compound & symmetry & case & experiment & functional & remark & V/N [Å³/atom] \\
\hline
monoclinic S4 Se4 Sn2 W1 Zr1 & No. 12 & biaxial ε∥ = +1.5%, (100) plane & - & revPBE & - & 28 \\
tetragonal cadmium diphosphide (CdP2) & No. 98 & - & CdP2 (Pna21): volume 23.07 Å³/atom (diffraction) & PET-MAD-S 1.6 (machine-learned potential) & - & 23 \\
rhombohedral In1 O4 Sc1 Zn1 & No. 160 & +3% [1-100] uniaxial strain & - & DFT-PBEsol & - & 13 \\
tetragonal zirconium oxide & - & -1.5% [001] uniaxial strain & unstrained ZrO2 (P42/nmc): volume 11.13 Å³/atom (diffraction) & DFT-PBEsol & - & 11 \\
tetragonal Ga4 In1 P5 & No. 82 & - & - & DFT (r2SCAN) & - & 21 \\
rhombohedral As1 F1 Zn2 & No. 160 & external pressure of 5 GPa & - & DFT-PBEsol & - & 15 \\
monoclinic Fe1 Zn13 & No. 12 & - & volume 14.66 Å³/atom (293 K, diffraction) & SevenNet-l3i5 (machine-learned potential) & - & 15 \\
orthorhombic In2 N4 Sc1 Y1 & No. 25 & - & - & optB86b-vdW & - & 13 \\
tetragonal Hf1 O6 Sr2 Ti1 & No. 123 & - & - & DFT-PBEsol & - & 13 \\
orthorhombic Ti1 W2 & No. 69 & - & - & DFT-PBEsol & - & 16 \\
SrAl2ZrO6 & P4/mmm & - & - & DFT-PBE & - & 10 \\
monoclinic Hf1 Mo2 Ti1 & No. 10 & external pressure of 6 GPa & - & DFT-PBE & - & 17 \\
tetragonal C2 Mo1 V1 & No. 123 & - & - & DFT-PBEsol & - & 10 \\
fluorite-type cobalt disilicide & - & biaxial ε∥ = -0.8%, (001) plane & unstrained CoSi2 (Fm-3m): volume 12.87 Å³/atom (diffraction) & MACE-MPA-0 (machine-learned potential) & - & 13 \\
orthorhombic O4 Si1 Sn1 & No. 65 & biaxial ε∥ = +1.5%, (001) plane & - & rev-vdW-DF2 & - & 10 \\
rhombohedral C2 Si3 & No. 160 & - & - & DFT (LDA) & - & 12 \\
Se & P3121 & -2% biaxial strain in the (0001) plane & unstrained Se (P3121): volume 27.26 Å³/atom (diffraction) & r2SCAN+D3(BJ) & doubtful: it relaxed to a cell whose proportions differ from the given one's by over 8% & 26 \\
Cd4Se3Te & P3m1 & -3% uniaxial strain along [0001] & - & PET-OMat-S+D3(BJ) (machine-learned potential) & - & 30 \\
trigonal Co8 Ta3 Ti1 & No. 156 & - & - & MACE-MPA-0 (machine-learned potential) & - & 13 \\
Cs2PbZnBr6 & Pmm2 & at 1 GPa & - & BLYP+D3 & - & 37 \\
hexagonal Mn2 Ti1 & No. 194 & biaxial ε∥ = -0.75%, (0001) plane & unstrained Mn2 Ti1 (P63/mmc): volume 13.27 Å³/atom (diffraction) & DFT-PBEsol & - & 12 \\
TiTaRu2 & P4/mmm & -1% uniaxial strain along [001] & - & DFT-PBEsol & - & 15 \\
tetragonal Al1 Fe1 O6 Sc2 & No. 123 & external pressure of 12 GPa & - & CHGNet 0.3.0 (machine-learned potential) & - & 10 \\
t-hafnium dioxide & - & biaxial ε∥ = -2%, (110) plane & unstrained HfO2 (P21/c): volume 11.53 Å³/atom (diffraction) & DFT-PBE & - & 11 \\